{"formula": "zinc-blende SiGe", "case": "biaxially strained by +2.4% in the (110) plane", "xc": "GFN1-xTB (tight binding)", "calculated direct gap E_g,dir [eV]": 1.658}
{"formula": "hexagonal WMoP2I2", "sg": "P-6m2, #187", "xc": "PBE+D3(BJ)", "calculated E_gap [eV]": 0.00}
{"formula": "tetragonal NiFeB2", "sg": "I4_1md, #109", "xc": "LDA", "net magnetic moment μ [Bohr magnetons per atom]": 0.18}
{"formula": "NbTi3C4", "sg": "R-3m", "case": "-2% biaxial strain in the (0001) plane", "xc": "LDA", "density of states within about 0.2 eV of the Fermi energy [states/eV per atom]": 0.252, "E(ε) − E(0) [meV per atom]": 15.95, "⟨σ_∥⟩ (tension positive) [GPa]": -13.01}
{"formula": "ZnSn3O4", "sg": "I4mm", "xc": "MACE-MPA-0+D3(BJ) (machine-learned potential)", "heat of formation [eV/atom]": -1.39}
{"formula": "MgCu2TiTe4", "sg": "I-4", "xc": "PET-MAD-S 1.6 (machine-learned potential)", "min. optical phonon freq. at Γ (imag. as negative) [cm^-1]": 49.79}
{"formula": "SrHfO3", "sg": "Imma", "xc": "PBE0@PBE", "calculated direct gap E_g,dir [eV]": 6.589, "experimental value": "SrHfO3 (Pnma): band gap 6.1 eV (film, spectroscopic ellipsometry)"}
{"formula": "KSbO3", "sg": "R-3", "xc": "LAK", "atomic volume [Å³ per atom]": 15.4, "experimental value": "volume 15.11 Å³/atom (diffraction)"}
{"formula": "monoclinic ZnNiSSe", "sg": "Cm, #8", "xc": "MACE-MPA-0 (machine-learned potential)", "heat of formation [eV/atom]": -0.42}
{"formula": "trigonal TaSi3C4", "sg": "P3m1, #156", "case": "-1.6% [0001] uniaxial strain", "xc": "PBE", "a [Å]": 3.174, "unit-cell edge length c [Å]": 10.45, "theoretical density [g/cc]": 5.707, "average nearest-neighbour interatomic distance [Å]": 1.920, "minimum first-shell coordination distance d_min of Ta [Å]": 2.037, "maximum distance from Ta to its first-shell neighbors [Å]": 2.152}
{"formula": "Hf2ZrS6", "sg": "Immm", "xc": "PBE", "remark": "doubtful: it includes the strain energy of another functional's geometry", "heat of formation [eV/atom]": -1.31}
{"formula": "orthorhombic Ni3Nb", "sg": "Pmmn, #59", "case": "biaxially strained by -3% in the (001) plane", "xc": "PBEsol", "density of states within about 0.2 eV of the Fermi energy [states/eV per atom]": 0.624}
{"formula": "β-GaS", "sg": "P6_3/mmc, #194", "case": "-0.75% [1-100] uniaxial strain", "xc": "LDA (VWN)", "calculated E_gap [eV]": 1.38, "experimental value": "unstrained GaS (P63/mmc): band gap 2.4 eV (approximate)"}
{"formula": "tetragonal CeO2", "sg": "P4_2/mnm, #136", "xc": "PBE+D3(BJ)", "ΔE vs. fluorite phase [meV per atom]": 176.2}
{"formula": "tetragonal NbAlSr2O6", "sg": "P4/mmm, #123", "xc": "MACE-MPA-0 (machine-learned potential)", "Voigt–Reuss–Hill shear modulus [GPa]": 97.29, "isotropic Young's modulus in the Voigt–Reuss–Hill (VRH) scheme [GPa]": 242.2, "Poisson's ratio ν_H in the Hill approximation": 0.245, "polycrystalline longitudinal elastic wave velocity v_l [km/s]": 7.452, "transverse acoustic velocity v_T in polycrystalline form [km/s]": 4.332, "Debye temperature (elastic) [K]": 616.1}
{"formula": "cubic TiGe", "sg": "F-43m, #216", "xc": "SevenNet-0 (machine-learned potential)", "atomic volume [Å³ per atom]": 24.8}
{"formula": "Ge2Sc2Te5", "sg": "P-3m1", "case": "on the lattice of Ge2Ga2Te5", "xc": "rev-vdW-DF2", "average nearest-neighbour interatomic distance [Å]": 2.886, "average distance from the Sc site to its 6 nearest neighbors [Å]": 2.922}
{"formula": "hexagonal In4AuNi7", "sg": "P-6m2, #187", "case": "under 12 GPa pressure", "xc": "PBEsol", "a [Å]": 4.236, "unit-cell edge length c [Å]": 10.26, "theoretical density [g/cc]": 11.11, "average nearest-neighbour interatomic distance [Å]": 2.466, "minimum first-shell coordination distance d_min of Ni [Å]": 2.446, "maximum distance from Ni to its first-shell neighbors [Å]": 2.804}
{"formula": "trigonal ZnCdS2", "sg": "P3m1, #156", "case": "biaxially strained by -1.2% in the (0001) plane", "xc": "Stillinger-Weber (force field)", "atomic volume [Å³ per atom]": 21.8}
{"formula": "tetragonal Al2PAs", "sg": "P-4m2, #115", "xc": "PBEsol", "atomic volume [Å³ per atom]": 21.6}
{"formula": "Cd3BiSb", "sg": "Cmme", "xc": "PBE", "theoretical density [g/cc]": 6.635, "average nearest-neighbour interatomic distance [Å]": 2.972, "a [Å]": 9.196, "b [Å]": 10.20, "unit-cell edge length c [Å]": 7.126, "average distance from the Bi site to its 6 nearest neighbors [Å]": 3.085}
{"formula": "monoclinic Sn3GeSi2N8", "sg": "Pm, #6", "case": "biaxially strained by +1.5% in the (001) plane", "xc": "PBEsol", "a [Å]": 8.293, "b [Å]": 3.221, "unit-cell edge length c [Å]": 8.229, "theoretical density [g/cc]": 5.142, "average nearest-neighbour interatomic distance [Å]": 1.838, "minimum first-shell coordination distance d_min of Sn [Å]": 1.985}
{"formula": "InSb3S6", "case": "sheet", "xc": "r2SCAN", "remark": "doubtful", "electron affinity [eV]": 4.64}
{"formula": "monoclinic Ge4SSe3", "sg": "Pm, #6", "case": "biaxially strained by -1% in the (001) plane", "xc": "rev-vdW-DF2", "E(ε) − E(0) [meV per atom]": 1.581, "⟨σ_∥⟩ (tension positive) [GPa]": -1.044}